Calculated properties

r2SCAN gives the (110) surface of CoFe (Pm-3m) (film thickness 5.9 Å) a work function Φ of 4.94 eV.
r2SCAN predicts that the (0001) surface of Ti3N2 (R-3c) (film thickness 4.8 Å) has a work function Φ of 4.66 eV.
LDA gives a (101) film of Ni2TlS2 (about 7 Å thick, with Te for the outermost S) a work function Φ of 4.58 eV.
PBE predicts that the (100) surface of Na2Au3 (Immm) (film thickness 7.1 Å) has a work function Φ of 4.02 eV.
LDA gives the (100) surface of ordered PdSn0.5Ge0.5 (Pmn2_1) (film thickness 7.1 Å) a work function Φ of 4.71 eV.
SCAN gives the (10-10) surface of WCu5 (P6322) (11.6 Å film) a work function Φ of 4.24 eV.
PBEsol gives the (10-10) surface of NbReSi (P-62m) (film thickness 5.9 Å) a work function Φ of 4.53 eV.
LDA predicts that the (10-10) surface of sudburyite (palladium monoantimonide) (P6_3/mmc) (film thickness 7.0 Å) has a work function Φ of 4.87 eV.
revPBE+SOC predicts that a slab model of the (010) surface of ordered W0.5Mo0.5Si2 (~8 Å slab cut parallel to {001} of the tetragonal parent structure, with Al occupying the outermost Si sites) has a work function Φ of 3.19 eV.
PBE gives the (010) surface of Ti2Al2CN (Imm2) (film thickness 8.3 Å) a work function Φ of 3.81 eV.
PBE+D3(BJ) gives a 2D form of GeSSe (P3m1) (3 layers thick) (remark: doubtful) a work function Φ of 5.48 eV.
optB88-vdW predicts that the (110) surface of TiGeSi (F222) (film thickness 8.4 Å) has a work function Φ of 4.25 eV.
revPBE gives a 2D form of ordered Zr0.5Ti0.5Se2 (P2/m) (1L) (remark: doubtful) a work function Φ of 5.13 eV.
BLYP gives the (100) surface of MnFe6 (C2/m) (film thickness 8.7 Å) a work function Φ of 3.65 eV.
PBE predicts that the (111) surface of L12 LaPb3 (film thickness 11.5 Å) has a work function Φ of 3.50 eV.
PBEsol gives a slab model of the (11-20) surface of ordered InP0.5Sb0.5 (thickness ≈ 8 Å, indices referred to the ordered cell, N substituted for the outermost P) a work function Φ of 4.30 eV.
PBEsol gives the (11-20) surface of δ-WN (P-6m2) (8.5 Å film) a work function Φ of 4.56 eV. In experiments on WN (phase not stated), the work function is 5 eV (capacitor top electrode material).
PBEsol predicts that the (110) surface of gamma-TiAl (P4/mmm) (12.0 Å film) has a work function Φ of 4.12 eV.
r2SCAN gives a slab model of the (110) surface of Li (elemental lithium) (thickness ~10 Å, Ag replacing the outermost Li atoms) a work function Φ of 3.77 eV.
BLYP predicts that the (311) surface of Rh (elemental rhodium) (film thickness 4.6 Å) has a work function Φ of 4.64 eV. In the lab, Rh (Fm-3m) shows a work function of 4.98 eV (thermionic emission).
PBEsol predicts that the (11-20) surface of PdTe2 (P-3m1) (6.1 Å film) has a work function Φ of 4.89 eV.
PBEsol predicts that the (001) surface of FeTi2S4 (C2/m) (film thickness 15.2 Å) (remark: doubtful) has a work function Φ of 5.04 eV.
PBE gives the (110) surface of Zr2PtZn (P4mm) (film thickness 7.1 Å) a work function Φ of 4.09 eV.
PBE predicts that the (010) surface of MnP-type CrP (Pnma) (7.5 Å film) (remark: doubtful) has a work function Φ of 4.51 eV.
r2SCAN gives the (10-10) surface of hexagonal trisodium antimonide (film thickness 9.3 Å) a work function Φ of 3.18 eV.
r2SCAN predicts that the (110) surface of NiCu (C2/m) (film thickness 9.5 Å) (remark: doubtful) has a work function Φ of 4.31 eV.
LDA predicts that the (100) surface of MgCuSe2 (Pmn21) (8.0 Å film) has a work function Φ of 6.01 eV.
HSE06 predicts that a 2D form of graphite (carbon) (P6_3/mmc) (1L) (remark: doubtful) has a work function Φ of 4.31 eV. Experimentally, C (graphene, P63/mmc) has a work function of 4.34 eV (monolayer, film).
LDA gives the (100) surface of NbP2 (niobium diphosphide) (C2/m) (film thickness 7.7 Å) a work function Φ of 4.08 eV.
PBEsol predicts that the (0001) surface of FeRu3 (P63/mmc) (8.3 Å film) (remark: doubtful) has a work function Φ of 5.19 eV.
PBE gives the (110) surface of CoNiAl2 (Pmm2) (film thickness 8.7 Å) a work function Φ of 4.54 eV.
PBEsol gives the (110) surface of TiTaRuCo (P4mm) (4.3 Å film) a work function Φ of 4.40 eV.